Calculated properties

Be₂AsN₃ in Cmc2₁; r²SCAN; transverse sound velocity vt of the polycrystalline aggregate 6.133 km/s; Debye temperature derived from elastic moduli 981.0 K
BaNi in P6₃/mmc; HSE; average DOS within approximately ±0.2 eV of the Fermi level 0.316 states/eV per atom
Ag₂CdVTe₄ in I4̄2m; GGA-PBEsol; net magnetization 0.12 μB/atom
Zr₃S₃Se₂Te in R3; HSE06+D3(BJ); heat of formation -1.61 eV per atom
Au₂HgSiS₃Se in Cm; HSE (remark: without LO-TO splitting); maximum zone-center phonon frequency (no LO-TO splitting) 520 cm-1
In₄NPAs₂ in P3m1, +3% equibiaxial strain in (101̄0); HSE; strain energy 16.06 meV/atom; mean in-plane stress σ∥ (positive = tensile) 3.463 GPa
LaAlF₆ in R3̄; r²SCAN0; calculated band-gap energy 10.59 eV
LaLuV2O8 in I-4m2; r²SCAN+D3(BJ)-ATM (remark: doubtful); hole conductivity effective mass (directional harmonic mean) 1.622 mₑ
RbScTe2 in R-3m; LDA; heat of formation -1.27 eV per atom
Ca₂RhPt₃ in R3̄m, under +4.5% shear between [11̄00] and [0001]; r²SCAN; lowest zone-centre optic mode frequency (negative when imaginary) 78.43 cm-1
cubic BaF2 in Fm-3m, -3% biaxial strain in the (001) plane; GGA-PBEsol; cell volume per atom 18.6 Å³/atom; vs experiment: unstrained BaF2 (Fm-3m): volume 19.86 Å³/atom (diffraction)
Hf₂ZrRh in P4/mmm, uniaxial strain ε = +0.8% along [110]; optB88-vdW; average DOS within approximately ±0.2 eV of the Fermi level 0.940 states/eV per atom; avg. Fermi velocity vF 3.511 10⁵ m/s; strain energy 0.511 meV/atom; uniaxial normal stress (compression negative) 1.010 GPa
AlPS2Se2 in P1; PET-OMAD-S (machine-learned potential); heat of formation -0.46 eV per atom
Sr₂SnGe₂ in P2/m; vdW-DF3-opt2; cell volume per atom 27.6 Å³/atom
CdMg₆S₇ in R3m; GGA-PBEsol (remark: without LO-TO splitting); maximum zone-center phonon frequency (no LO-TO splitting) 410 cm-1
LiC2O2 in C2/m; HSE; heat of formation -1.12 eV per atom